r2SCAN run on vanadium chromium silicide VCr₅Si₂ (space group P4̄m2) (remark: metallic, and in good metals electrons carry most of the heat) finished: B/G ratio = 1.09, vl = 7.62 km s⁻¹, vt = 4.90 km s⁻¹, Debye-averaged speed of sound = 5.38 km s⁻¹, T_Debye = 708 K, minimum lattice thermal conductivity = 1.9 W m⁻¹ K⁻¹
r2SCAN run on yttrium gallium tin nitride Y₄GaSnN (space group Cmcm) (remark: metallic, and in good metals electrons carry most of the heat) finished: B/G ratio = 1.55, vl = 5.17 km s⁻¹, vt = 3.04 km s⁻¹, Debye-averaged speed of sound = 3.37 km s⁻¹, T_Debye = 346 K, minimum lattice thermal conductivity = 0.75 W m⁻¹ K⁻¹
r²SCAN+rVV10 run on SiS₂ (space group P2₁/c) finished: B/G ratio = 1.72, vl = 3.88 km s⁻¹, vt = 2.22 km s⁻¹, Debye-averaged speed of sound = 2.47 km s⁻¹, T_Debye = 259 K, minimum lattice thermal conductivity = 0.57 W m⁻¹ K⁻¹
r2SCAN run on yttrium zinc silicide Y₂Zn₃Si (space group Pmc2₁) (remark: metallic, and in good metals electrons carry most of the heat) finished: B/G ratio = 1.40, vl = 5.32 km s⁻¹, vt = 3.22 km s⁻¹, Debye-averaged speed of sound = 3.56 km s⁻¹, T_Debye = 393 K, minimum lattice thermal conductivity = 0.90 W m⁻¹ K⁻¹
r2SCAN run on Y2Mo4O15 (space group P21/c) finished: B/G ratio = 1.64, vl = 4.61 km s⁻¹, vt = 2.67 km s⁻¹, Debye-averaged speed of sound = 2.97 km s⁻¹, T_Debye = 351 K, minimum lattice thermal conductivity = 0.88 W m⁻¹ K⁻¹
r²SCAN+rVV10 run on SnTe (space group R3m) finished: B/G ratio = 1.52, vl = 3.30 km s⁻¹, vt = 1.95 km s⁻¹, Debye-averaged speed of sound = 2.16 km s⁻¹, T_Debye = 203 K, minimum lattice thermal conductivity = 0.40 W m⁻¹ K⁻¹; vs experimental value: SnTe (Fm-3m): longitudinal speed of sound 3250 m/s (ultrasonic pulse echo), transverse speed of sound 1750 m/s (ultrasonic pulse echo), mean speed of sound 2.066 km/s (polycrystal, 295 K, ultrasonic pulse-echo); SnTe (phase not stated): Debye temperature 132 K (85 to 250 K, from 119Sn recoil-free fraction, Debye model, Mössbauer recoil-free fraction)
r2SCAN run on hafnium titanium carbide HfTi₅C₄ (space group C2/m) (remark: metallic, and in good metals electrons carry most of the heat) finished: B/G ratio = 1.57, vl = 7.40 km s⁻¹, vt = 4.35 km s⁻¹, Debye-averaged speed of sound = 4.82 km s⁻¹, T_Debye = 615 K, minimum lattice thermal conductivity = 1.6 W m⁻¹ K⁻¹
r²SCAN+U run on Y4Ni3MnO12 (space group P-1) finished: B/G ratio = 2.12, vl = 7.22 km s⁻¹, vt = 3.88 km s⁻¹, Debye-averaged speed of sound = 4.34 km s⁻¹, T_Debye = 585 K, minimum lattice thermal conductivity = 1.7 W m⁻¹ K⁻¹
r2SCAN run on La₃Zn₈Al₃ intermetallic (space group Immm) (remark: metallic, and in good metals electrons carry most of the heat) finished: B/G ratio = 1.83, vl = 4.53 km s⁻¹, vt = 2.55 km s⁻¹, Debye-averaged speed of sound = 2.83 km s⁻¹, T_Debye = 312 K, minimum lattice thermal conductivity = 0.73 W m⁻¹ K⁻¹
r2SCAN run on Sn₄As₃P (space group P4/mmm) (remark: metallic, and in good metals electrons carry most of the heat) finished: B/G ratio = 1.67, vl = 4.50 km s⁻¹, vt = 2.59 km s⁻¹, Debye-averaged speed of sound = 2.88 km s⁻¹, T_Debye = 301 K, minimum lattice thermal conductivity = 0.66 W m⁻¹ K⁻¹
r2SCAN run on V₂W₃Mo intermetallic (space group C2/m) (remark: metallic, and in good metals electrons carry most of the heat) finished: B/G ratio = 2.48, vl = 5.46 km s⁻¹, vt = 2.80 km s⁻¹, Debye-averaged speed of sound = 3.14 km s⁻¹, T_Debye = 379 K, minimum lattice thermal conductivity = 1.0 W m⁻¹ K⁻¹
r2SCAN run on vanadium nickel germanide V₂NiGe (space group P2₁/m) (remark: metallic, and in good metals electrons carry most of the heat) finished: B/G ratio = 1.92, vl = 6.04 km s⁻¹, vt = 3.35 km s⁻¹, Debye-averaged speed of sound = 3.73 km s⁻¹, T_Debye = 476 K, minimum lattice thermal conductivity = 1.3 W m⁻¹ K⁻¹
r2SCAN run on lanthanum gallium silicide La₆GaSi₂ (space group Immm) (remark: metallic, and in good metals electrons carry most of the heat) finished: B/G ratio = 1.87, vl = 3.52 km s⁻¹, vt = 1.97 km s⁻¹, Debye-averaged speed of sound = 2.19 km s⁻¹, T_Debye = 209 K, minimum lattice thermal conductivity = 0.43 W m⁻¹ K⁻¹
r²SCAN+rVV10 run on BaGa2Te2S2 (space group Cccm) finished: B/G ratio = 1.84, vl = 3.37 km s⁻¹, vt = 1.89 km s⁻¹, Debye-averaged speed of sound = 2.11 km s⁻¹, T_Debye = 200 K, minimum lattice thermal conductivity = 0.40 W m⁻¹ K⁻¹
r2SCAN run on barium niobium oxide Ba₄Nb₄O₁₁ (space group P4/mmm) (remark: metallic, and in good metals electrons carry most of the heat) finished: B/G ratio = 1.82, vl = 6.51 km s⁻¹, vt = 3.66 km s⁻¹, Debye-averaged speed of sound = 4.08 km s⁻¹, T_Debye = 498 K, minimum lattice thermal conductivity = 1.3 W m⁻¹ K⁻¹
r2SCAN run on Pd8Te (space group I4/mmm) (remark: metallic, and in good metals electrons carry most of the heat) finished: B/G ratio = 5.60, vl = 4.26 km s⁻¹, vt = 1.62 km s⁻¹, Debye-averaged speed of sound = 1.83 km s⁻¹, T_Debye = 219 K, minimum lattice thermal conductivity = 0.67 W m⁻¹ K⁻¹
r2SCAN run on Zr₂FeCo intermetallic (space group Fm3̄m) (remark: metallic, and in good metals electrons carry most of the heat) finished: B/G ratio = 2.04, vl = 5.39 km s⁻¹, vt = 2.94 km s⁻¹, Debye-averaged speed of sound = 3.27 km s⁻¹, T_Debye = 384 K, minimum lattice thermal conductivity = 0.97 W m⁻¹ K⁻¹
r2SCAN run on strontium silver fluoride SrAg₂F₈ (space group I4̄) finished: B/G ratio = 3.42, vl = 3.11 km s⁻¹, vt = 1.42 km s⁻¹, Debye-averaged speed of sound = 1.61 km s⁻¹, T_Debye = 197 K, minimum lattice thermal conductivity = 0.56 W m⁻¹ K⁻¹
r2SCAN run on AlZnON (space group Pca2₁) finished: B/G ratio = 2.25, vl = 7.20 km s⁻¹, vt = 3.80 km s⁻¹, Debye-averaged speed of sound = 4.25 km s⁻¹, T_Debye = 553 K, minimum lattice thermal conductivity = 1.6 W m⁻¹ K⁻¹
r2SCAN run on RuO2 (space group Pa-3) finished: B/G ratio = 1.68, vl = 7.86 km s⁻¹, vt = 4.53 km s⁻¹, Debye-averaged speed of sound = 5.03 km s⁻¹, T_Debye = 707 K, minimum lattice thermal conductivity = 2.1 W m⁻¹ K⁻¹; vs experimental value: RuO2 (P42/mnm): Debye temperature 587 K (single crystal, calorimetric, T^3 term of specific heat)
r2SCAN run on Pd₂SrSiP (space group I4mm) (remark: metallic, and in good metals electrons carry most of the heat) finished: B/G ratio = 2.18, vl = 5.17 km s⁻¹, vt = 2.76 km s⁻¹, Debye-averaged speed of sound = 3.08 km s⁻¹, T_Debye = 350 K, minimum lattice thermal conductivity = 0.87 W m⁻¹ K⁻¹
r2SCAN run on La₇Ir₄Pd intermetallic (space group Cm) (remark: metallic, and in good metals electrons carry most of the heat) finished: B/G ratio = 3.56, vl = 3.01 km s⁻¹, vt = 1.36 km s⁻¹, Debye-averaged speed of sound = 1.53 km s⁻¹, T_Debye = 150 K, minimum lattice thermal conductivity = 0.34 W m⁻¹ K⁻¹
r2SCAN run on yttrium rhenium oxide Y₃ReO₇ (space group C222₁) finished: B/G ratio = 1.91, vl = 6.35 km s⁻¹, vt = 3.52 km s⁻¹, Debye-averaged speed of sound = 3.92 km s⁻¹, T_Debye = 495 K, minimum lattice thermal conductivity = 1.3 W m⁻¹ K⁻¹
r2SCAN run on HoVO4 (space group I41/amd) finished: B/G ratio = 2.63, vl = 6.13 km s⁻¹, vt = 3.08 km s⁻¹, Debye-averaged speed of sound = 3.45 km s⁻¹, T_Debye = 436 K, minimum lattice thermal conductivity = 1.2 W m⁻¹ K⁻¹